We ran r2SCAN+rVV10 on a neutral Co interstitial in 4H-SiC (P63mc) (72-atom cell) and found that its calculated maximum gap around the Fermi energy is 0.835 eV and its calculated occupied-unoccupied gap is 0.000 eV. Experiment gives undoped SiC (4H, P63mc) a band gap of 3.25 eV (indirect).
We ran HSE06 on neutral antisite Sb on the As sublattice (site 2 of 2) in triclinic Al4 As2 Ga3 Sb5 (P1) (supercell size: 28 atoms) and found that its calculated maximum gap around the Fermi energy is 1.434 eV and its calculated occupied-unoccupied gap is 1.434 eV.
When a neutral missing O atom in trigonal As2 O6 Ra1 (P-31m) (supercell size: 27 atoms) is calculated with HSE06, the calculated maximum gap around the Fermi energy is 2.654 eV and the calculated occupied-unoccupied gap is 2.654 eV.
When substitutional Ga on the Ni site in weberite Na2NiFeF7 (substitution level 1/4) is calculated with r2SCAN+rVV10 (remark: not the ground state), the calculated maximum gap around the Fermi energy is 1.202 eV and the calculated occupied-unoccupied gap is 0.000 eV.
We ran r2SCAN+D3(BJ) on substitutional As on the Se site (next to 3 Ba, 1 Ca and 2 Sn) in monoclinic Ba2 Ca1 Se4 Sn1 (P2/m) (substitution level 1/16) and found that its calculated maximum gap around the Fermi energy is 1.397 eV and its calculated occupied-unoccupied gap is 0.000 eV.
We ran PBE0 on monoclinic Cd2 Mg1 O8 Zn5 (Pm) and found that its calculated maximum gap around the Fermi energy is 2.539 eV and its calculated occupied-unoccupied gap is 2.539 eV.
When a neutral missing O atom (next to 2 Ca and 2 Sn) in monoclinic calcium tin oxide (P21/c) (supercell size: 40 atoms) is calculated with HSE06, the calculated maximum gap around the Fermi energy is 2.590 eV and the calculated occupied-unoccupied gap is 2.590 eV. Measurements on undoped CaSnO3 (Pnma) find an optical gap of 4.44 eV (at an unstated temperature).
When monoclinic zirconium oxide is calculated with rev-vdW-DF2, the calculated maximum gap around the Fermi energy is 3.716 eV and the calculated occupied-unoccupied gap is 3.716 eV. Experimentally, it has a band gap of 5.3 eV.